Calculated properties

MACE-MPA-0 (machine-learned potential) run on diplatinum silicide (P-62m, #189) finished: average volume per atom = 15 A^3/atom [measured: Pt2Si (I4/mmm): volume = 15.49 Å³/atom (diffraction)]